Task: estimate the PBEsol result for ordered Hf₀.₅Ti₀.₅O₂ (C2/m) (-1.5% uniaxial strain along [010]).
Answer: calculated smallest direct gap 3.025 eV

Q: What does PBE+D3(BJ) give for ordered SnPtS₃.₅Se₀.₅ (P3m1)?
A: The calculated smallest direct gap is 1.246 eV.

Q: What does PBE+D3(BJ) give for Al₂GaP₃ (Cmc2₁) (Cmc21 order with 33% unlike pairs)?
A: The calculated smallest direct gap is 1.806 eV.

Task: estimate the r²SCAN result for Al₂BInN₄ (P3m1).
Answer: calculated smallest direct gap 1.508 eV

Task: estimate the r²SCAN result for PbNb₂O₆ (lead niobate) (R3) (-0.5% biaxial strain in the (0001) plane).
Answer: calculated smallest direct gap 3.035 eV

Q: What does PBE0@PBE give for LaYO₃ (lanthanum yttriate) (P3̄m1) (+3% biaxial strain in the (0001) plane, other dimensions held)?
A: The calculated smallest direct gap is 6.441 eV.

Q: What does HSE06 give for ordered Zr₀.₅Ti₀.₅O₂ (Pc)?
A: The calculated smallest direct gap is 4.676 eV.
In the lab, Zr0.5Ti0.5O2 (alloy, Pbcn) shows a band gap of 3.65 eV (diffuse reflectance at room temperature).

Task: estimate the PBEsol result for ZnSnAl4O8 (C2/m) (-0.75% biaxial strain in the (001) plane).
Answer: calculated smallest direct gap 1.489 eV

Q: What does HSE06 give for ordered Ge₀.₅Si₀.₅O₂ (C2) (-3% biaxial strain in the (001) plane)?
A: The calculated smallest direct gap is 6.395 eV.

Task: estimate the PBE+U result for WMoO4 (P-6m2).
Answer: calculated smallest direct gap 1.287 eV

Task: estimate the PBE result for RbLiF2 (C2/c) (-1% uniaxial strain along [100]).
Answer: calculated smallest direct gap 6.569 eV

Q: What does HSE06@PBE give for InGaAl2O6 (Cm) (+0.5% biaxial strain in the (001) plane)?
A: The calculated smallest direct gap is 4.447 eV.

Task: estimate the r²SCAN result for ordered Hf₀.₂₅Zr₀.₇₅Se₂ (C2/m).
Answer: calculated smallest direct gap 0.589 eV

Task: estimate the rSCAN result for GeO₃Ti (Amm2).
Answer: calculated smallest direct gap 2.507 eV

Task: estimate the HSE06@PBE result for Ge3SiO8 (C2/m) (+2% uniaxial strain along [001]).
Answer: calculated smallest direct gap 4.245 eV

Q: What does optB86b-vdW give for AlAs₂In₂P (Imm2) (+3% shear strain between [010] and [001])?
A: The calculated smallest direct gap is 0.484 eV.

Q: What does PBEsol give for CN₈Si₅ (I4̄) (-1.5% uniaxial strain along [001])?
A: The calculated smallest direct gap is 2.503 eV.

Q: What does mBJ give for ordered In₀.₂₅Ga₀.₅Al₀.₂₅P (Pm)?
A: The calculated smallest direct gap is 2.004 eV.

Q: What does HSEsol give for an atomically thin sheet of ordered InSe₀.₅S₀.₅?
A: The calculated smallest direct gap is 2.673 eV.

Q: What does LDA give for an atomically thin sheet of GaIn₂Sb₃Se₉?
A: The calculated smallest direct gap is 0.947 eV.

Q: What does LDA give for ordered BaHg₀.₅Zn₀.₅O₂ (P4/mmm) (+2% biaxial strain in the (001) plane) (remark: doubtful: the gap is so narrow that the bands may be crossed or inverted)?
A: The calculated smallest direct gap is 1.322 eV.

Q: What does PBE give for ordered PbHf₀.₅Ti₀.₅O₃ (Pmm2) (-0.75% uniaxial strain along [010])?
A: The calculated smallest direct gap is 2.394 eV.

Task: estimate the PBEsol result for KLaO₆Sn₂ (Fm3̄m).
Answer: calculated smallest direct gap 1.474 eV

Task: estimate the r2SCANh result for CuNaS₄Y₂ (Cmcm).
Answer: calculated smallest direct gap 1.844 eV